Computed values

DFT (r2SCAN) run on Cd3Hg4Gd (space group #229) finished: cell volume per atom = 24 Å³ per atom
r2SCAN+D4 run on arsenic(III) fluoride (space group #173) finished: cell volume per atom = 17 Å³ per atom
r2SCAN+rVV10 run on La2Cs6I7Br5 (space group #1) finished: mass per unit volume = 4.43 g/cc, energy above the lowest-energy combination of other phases = 14 meV per atom, cohesive energy per atom = 3.49 eV atom⁻¹
DFT (r2SCAN) run on HgNa2O2 (space group #70) finished: cell volume per atom = 16 Å³ per atom; vs lab value: HgNa2O2 (I4/mmm): volume = 15.49 Å³/atom (diffraction)
DFT (r2SCAN) run on LuMn4Si2H2 (space group P42/mnm) finished: cell volume per atom = 12 Å³ per atom
r2SCAN+rVV10 run on LaMgAgP2 (space group P3m1) finished: formation enthalpy = -1.0 eV atom⁻¹
r2SCAN+rVV10 run on SnMnCs2Te4 (space group #70) finished: formation enthalpy = -0.8 eV atom⁻¹
DFT (r2SCAN) run on BaSnB2O6 (space group #167) finished: net magnetization = 0.0 Bohr magnetons per atom
r2SCAN+U run on FeNa3OCl4 (space group #11) finished: net magnetization = 0.0 Bohr magnetons per atom
DFT (r2SCAN) run on Fe3Mn3SiP2 (space group #189) finished: mass per unit volume = 6.65 g/cc, energy above the lowest-energy combination of other phases = 4 meV per atom, cohesive energy per atom = 4.38 eV atom⁻¹, density of states at the Fermi level = 0.25 per eV per atom
DFT (HSE06) run on Fe2CaSe4 (space group #97), start: HSE06 finished: HSE06 starting-point band gap for G0W0 = 1.89 eV
DFT (PBE) run on Ta2Na8O9 (space group #2) finished: formation enthalpy = -2.0 eV atom⁻¹